Pb2ScTaO6 (Pmm2) (on the lattice of Pb2FeTaO6) was studied in HSEsol, where its calculated energy band gap equals 3.5 eV. Within PET-OMat-S (machine-learned potential), Cd3Mg3S2Te4 (P3m1) is found to have an isotropic shear modulus μ (Hill approximation) of 13.10 GPa, an isotropic Young's modulus in the Voigt–Reuss–Hill (VRH) scheme of 35.32 GPa, a C11 of 57.34 GPa, a C12 of 31.57 GPa, a C13 of 26.51 GPa and a C33 of 64.46 GPa. Within r2SCAN meta-GGA, Rh$_5$TlAl$_4$ (P4/mmm) is found to have a density of electronic states g(E) within roughly 0.2 eV on either side of the Fermi level of 0.257 states/eV per atom. Within PET-OMat-S (machine-learned potential), LiHg2AlSe4 (I-42m) is found to have a V/N of 27 Å3/atom. CsInMo$_2$O$_8$ (P$\bar{3}$m1) (-1.2% uniaxial strain along [11-20]) was studied in HSE06 hybrid DFT, where its unit cell dimension a equals 5.883 angstrom, its c-axis lattice parameter equals 8.329 angstrom, its density equals 3.808 g/cm³, its average nearest-neighbor distance ⟨d$_{NN}$⟩ equals 1.907 angstrom, its shortest Cs nearest-neighbour distance equals 3.313 angstrom and its maximum distance from Cs to its first-shell neighbors equals 3.475 angstrom. TiPtS4 (P-3m1) (on the lattice of SnPtS4) was studied in HSE06+D3, where its calculated minimum direct energy gap equals 1.087 eV. Within DFT-LDA, HgGaSe$_2$ (I4/mcm) (at 8 GPa) is found to have a density of electronic states g(E) within roughly 0.2 eV on either side of the Fermi level of 0.385 states/eV per atom. Ta$_2$Mo$_5$ (R$\bar{3}$m) (-2% biaxial strain in the (10-10) plane) was studied in r2SCAN meta-GGA, where its density of electronic states g(E) within roughly 0.2 eV on either side of the Fermi level equals 0.441 states/eV per atom, its E$_{strained}$ − E$_{unstrained}$ equals 16.63 meV atom⁻¹ and its average in-plane stress (tensile positive) equals -8.132 GPa. V2CoIrSi2 (P-4m2) was studied in B1WC, where its calculated energy band gap equals 1.1 eV. Within DFT-LDA, Mn$_2$CoGe (F$\bar{4}$3m) (at 16 GPa) is found to have a density of electronic states g(E) within roughly 0.2 eV on either side of the Fermi level of 0.866 states/eV per atom, an average band velocity magnitude at E$_F$ of 1.370 10⁵ m/s, an electron spin polarization in an energy window around E$_F$ of 83.15 % and a maximum local spin moment of 2.286 Bohr magnetons. Within MS0, PbTl$_2$Se$_2$O$_8$ (R$\bar{3}$m) is found to have a V/N of 17 Å3/atom. Within r²SCAN-L, fcc Mo is found to have a calculated energy band gap of 0.0 eV. Experiment gives Mo (phase not stated) a band gap of 0 eV (a metal, no gap). Within HSE06+D3(BJ), Mo$_2$Re$_2$S$_5$TeSe$_2$ (Pm) (+0.5% uniaxial strain along [100]) is found to have a V/N of 18 Å3/atom. Within SCAN+rVV10, ReMoSe$_4$ (Cmm2) is found to have a density of electronic states g(E) within roughly 0.2 eV on either side of the Fermi level of 0.404 states/eV per atom. Se$_2$S (P2$_1$) (-2.4% biaxial strain in the (001) plane) was studied in r²SCAN+D3(BJ) (remark: doubtful: it relaxed to a cell whose proportions differ from the given one's by over 8%), where its V/N equals 26 Å3/atom. Within r2SCAN meta-GGA, Ti$_3$Pt$_2$NiSi$_3$ (P3m1) is found to have a calculated minimum direct energy gap of 1.403 eV. VPd$_5$ (Cmmm) (-2.4% biaxial strain in the (100) plane) was studied in r2SCAN meta-GGA (remark: doubtful: the average over energy may be far from the value at the Fermi level itself, and can even change the other way), where its density of electronic states g(E) within roughly 0.2 eV on either side of the Fermi level equals 0.978 states/eV per atom. keatite (SiO$_2$) (+2.4% shear strain between [001] and [110]) was studied in SOGGA11, where its calculated minimum direct energy gap equals 6.502 eV. In experiments on unstrained SiO2 (P42/mnm), the optical gap is 8.75 eV (single crystal, 290 K, optical absorption threshold). C$_2$H$_8$FN$_4$O$_4$P (Cc) (at 1.5 GPa) was studied in HSE06+D3(BJ), where its calculated energy band gap equals 6.6 eV. Ga$_2$In$_2$As$_3$Sb (P3m1) was studied in DFT (PBEsol), where its C33 equals 119.4 GPa, its C44 equals 24.44 GPa, its Poisson's ratio (Hill) equals 0.279, its hardness (Vickers, empirical estimate) equals 4.421 GPa, its polycrystalline longitudinal sound velocity equals 4.162 km s⁻¹ and its speed of sound (shear waves, polycrystal) equals 2.303 km s⁻¹. Within DFT (PBEsol), RbKHgTe (F-43m) (remark: without LO-TO splitting) is found to have a top zone-centre optical mode of 103 cm⁻¹. AgH$_2$OCl (Pmma) was studied in r2SCAN meta-GGA, where its bulk modulus equals 33 GPa. Within r²SCAN+D3(BJ), C13H10N4O5 (C2) (at 0.5 GPa) (remark: doubtful: the k-points may have missed a band edge, or a crossing of bands) is found to have a conduction-band effective mass of 3.90 m_e. Within r²SCAN+D3(BJ), C$_{18}$H$_{10}$Cl$_2$O$_2$S$_2$ (P2$_1$/c) is found to have a conduction-band effective mass of 1.56 m_e. Within DFT (PBEsol), K$_2$ScTlI$_6$ (R3) is found to have a V/N of 43 Å3/atom. Within r2SCAN meta-GGA, Ca$_3$PSb (Pmmn) (on the lattice of Sr3PSb) is found to have a median optical transition energy of 3.324 eV. Within r2SCAN meta-GGA, Ga3N2P (R32) (on the lattice of Ga3N2As) is found to have a calculated energy band gap of 2.1 eV. CuS2C2O6F6 (P-1) was studied in mBEEF, where its calculated energy band gap equals 1.2 eV. Within r2SCAN meta-GGA, Co$_2$CuAl (P4/mmm) (on the lattice of Ru2CuAl) is found to have a calculated energy band gap of 0.0 eV. Within r²SCAN+D3(BJ), C$_{14}$H$_8$N$_2$ (P2$_1$) (at 1.5 GPa) (remark: doubtful: this method may have relaxed the cell to another structure than the given one) is found to have a c-axis lattice parameter of 11.05 angstrom and a density of 1.528 g/cm³. Experiment gives C14H8N2 (P21) a = 3.78, b = 11.368, c = 12.089 Å (single crystal, 173 K, single-crystal diffraction, on the paper's own axes). Within DFT (PBEsol), Mg$_4$Sn$_3$ (Immm) (at 2 GPa) is found to have a V/N of 22 Å3/atom. Sc$_4$Sb$_2$PSe (P4/mmm) was studied in HSE06 hybrid DFT, where its density of electronic states g(E) within roughly 0.2 eV on either side of the Fermi level equals 0.221 states/eV per atom.